First-principles data

tetragonal Si2BP (101) (I-42d) was studied in r2SCAN, where its γ_surf equals 1.8 J/m2.

Within HSE06, orthorhombic Cu2BeSiTe4 (Pmn21) is found to have a calculated band gap Eg of 0.9 eV.

Within learned potential, on a structure that it relaxed and DFT didn't, triclinic Fe4RhPt4B (001) (P1) is found to have a machine-learning force field (MLFF) adsorption energy ΔE_ads of O at a geometry relaxed only with the MLFF of 0.85 eV.

Within r2SCAN+rVV10, orthorhombic Cs2Ta2Te3S3 (P2221) is found to have a formation energy from the elements of -1.1 eV/atom.

CuGaSiSe4 (I-4) was studied in HSE06, where its formation energy from the elements equals -0.5 eV/atom.

orthorhombic ZnSc2Se4 (Pnma) was studied in r2SCANh, where its net magnetic moment μ equals 0.0 μ_B/atom.

orthorhombic RbCuTe (102) (Cmcm) was studied in r2SCAN, where its γ_surf equals 0.1 J/m2.

monoclinic LiSr2Zn2GaN4 (P21) was studied in r2SCAN, where its ρ_calc equals 5.52 g cm⁻³, its energy relative to competing phases equals 35 meV per atom and its crystal binding energy relative to isolated atoms equals 3.58 eV/atom.

Within RPBE, tetragonal Zr6Os4Hg3 (I4/mmm) (compare: mixture) is found to have a volume calculated with the RPBE functional of 19.97 Å3/atom and a formation energy computed using the RPBE functional of -0.294 eV/atom.

A dilute Cu impurity in cubic CsRb2 (Fd-3m) was studied in r2SCAN, where its solution enthalpy ΔH_sol of copper equals 1.13 eV, its solution energy of Cu referenced to its chemical potential at saturation equals 1.13 eV, its V(cell with one Cu solute) − V(pristine cell) equals -108.1 Å^3 and its solution enthalpy difference (at saturation minus from the element) equals 0.00 eV.

Within r2SCAN, O-form P2O5 is found to have an atomic volume of 13 Å3/atom. Experiment gives it a volume of 12.45 Å³/atom (diffraction).

Within r2SCAN, cubic LaY7N8 (Fm-3m) is found to have a shear modulus of 117 GPa and an elastic modulus of 284 GPa.

trigonal Y2O (P-3m1) (spin-restricted) was studied in r2SCAN, where its ρ_calc equals 4.44 g cm⁻³, its crystal binding energy relative to isolated atoms equals 5.75 eV/atom and its total DOS at the Fermi energy equals 1.188 per eV per atom.

orthorhombic Sr3MgHfN4 (Pnna) was studied in HSE06, where its calculated band gap Eg equals 2.6 eV.

hexagonal Ti2InN (P63/mmc) was studied in r2SCAN, where its shear modulus equals 97 GPa and its elastic modulus equals 239 GPa.

tetragonal CaMn2B2C (I4/mmm) was studied in r2SCAN, where its formation energy from the elements equals -0.2 eV/atom.